Computed values

Q: What does HSE06+D3 give for Hg2CdTe2Se (Cmc2_1, no. 36)?
A: The cell volume per atom is 31.5 Å^3/atom.

Q: What does r2SCAN meta-GGA give for Ti4C3P (R-3m, no. 166)?
A: The cell volume per atom is 11.4 Å^3/atom.

Task: estimate the r2SCAN meta-GGA result for Nb5CuB2 (I4/mcm, no. 140).
Answer: cell volume per atom 14.1 Å^3/atom

Q: What does r2SCAN meta-GGA give for KSmO2 (R-3m, no. 166)?
A: The cell volume per atom is 17.1 Å^3/atom.

Task: estimate the r²SCAN+rVV10 result for Sr2Mn2O5 (Pbam, no. 55).
Answer: cell volume per atom 12.3 Å^3/atom
In the lab, it shows a volume of 12.58 Å³/atom (diffraction).

Q: What does r²SCAN+rVV10 give for Sr2CaF6 (P-3m1)?
A: The cell volume per atom is 15.1 Å^3/atom.

Task: estimate the r2SCAN meta-GGA result for Zr2Rh (I4/mmm).
Answer: cell volume per atom 19.3 Å^3/atom

Task: estimate the r2SCAN meta-GGA result for dicalcium aluminate (Ca2Al2O5) (Ima2, no. 46).
Answer: cell volume per atom 11.3 Å^3/atom

Task: estimate the r2SCAN meta-GGA result for Hg8Bi (I4/mmm, no. 139).
Answer: cell volume per atom 26.6 Å^3/atom

Task: estimate the r²SCAN+rVV10 result for Pd2SbPo (P-6m2, no. 187).
Answer: cell volume per atom 21.9 Å^3/atom

Task: estimate the r²SCAN+rVV10 result for Ag3BiTe4 (P-1, no. 2).
Answer: cell volume per atom 27.3 Å^3/atom

Q: What does r²SCAN+rVV10 give for BiSiTe3 (P-31m, no. 162)?
A: The cell volume per atom is 33.7 Å^3/atom.

Task: estimate the r2SCAN meta-GGA result for TiPt7 (I4/mmm).
Answer: cell volume per atom 15.2 Å^3/atom

Task: estimate the r2SCAN meta-GGA result for EuAuHg2 (Cmcm, no. 63).
Answer: cell volume per atom 24.5 Å^3/atom

Task: estimate the r²SCAN+rVV10 result for potassium pentaselenide (K2Se5) (P2_12_12_1, no. 19).
Answer: cell volume per atom 29.0 Å^3/atom

Q: What does r2SCAN meta-GGA give for YMgCu10 (Pmmm, no. 47)?
A: The cell volume per atom is 14.1 Å^3/atom.

Q: What does r²SCAN+rVV10 give for mercury(II) hexafluorosilicate (HgSiF6) (R-3, no. 148)?
A: The cell volume per atom is 12.0 Å^3/atom.

Task: estimate the r2SCAN meta-GGA result for ZnGa2GeN4 (I-42m, no. 121).
Answer: cell volume per atom 11.4 Å^3/atom

Q: What does HSE06 hybrid DFT give for InAlO3 (C2/m, no. 12)?
A: The cell volume per atom is 11.8 Å^3/atom.

Task: estimate the r2SCAN meta-GGA result for La2TiN3 (Immm, no. 71).
Answer: cell volume per atom 15.8 Å^3/atom

Q: What does r2SCAN meta-GGA give for SrYCl5 (C2/c, no. 15)?
A: The cell volume per atom is 24.4 Å^3/atom.

Task: estimate the r2SCAN meta-GGA result for Ca7MgV8O16 (C2/m, no. 12).
Answer: cell volume per atom 11.2 Å^3/atom

Q: What does r2SCAN meta-GGA give for Bi4B6O15 (C2/c, no. 15)?
A: The cell volume per atom is 10.3 Å^3/atom.

Q: What does r2SCAN meta-GGA give for NiInO3 (Pnma)?
A: The cell volume per atom is 10.1 Å^3/atom.

Task: estimate the HSE06 hybrid DFT result for antifluorite rubidium oxide.
Answer: cell volume per atom 25.9 Å^3/atom
Experimentally, it has a volume of 25.52 Å³/atom (diffraction).

Q: What does r²SCAN+rVV10 give for Sb2TeS5 (Cmcm)?
A: The cell volume per atom is 29.9 Å^3/atom.

Q: What does r2SCAN meta-GGA give for Sc4NiRh3 (P4/mmm, no. 123)?
A: The cell volume per atom is 16.3 Å^3/atom.

Q: What does r2SCAN meta-GGA give for Zr2Ti3Ge4 (Pnma, no. 62)?
A: The cell volume per atom is 17.1 Å^3/atom.

Q: What does r²SCAN+U give for cubic Ag2O (Pn-3m) (no spin)?
A: The cell volume per atom is 17.9 Å^3/atom.
As measured, Ag2O (Pn-3m) has a volume of 17.50 Å³/atom (diffraction).

Q: What does HSE06 hybrid DFT give for BaCa2Ga6O12 (P-6, no. 174)?
A: The cell volume per atom is 10.8 Å^3/atom.

Task: estimate the r²SCAN+U result for AgGaV2O7 (P-1, no. 2).
Answer: cell volume per atom 12.6 Å^3/atom

Task: estimate the r2SCAN meta-GGA result for Hf4N5 (I4/m).
Answer: cell volume per atom 12.6 Å^3/atom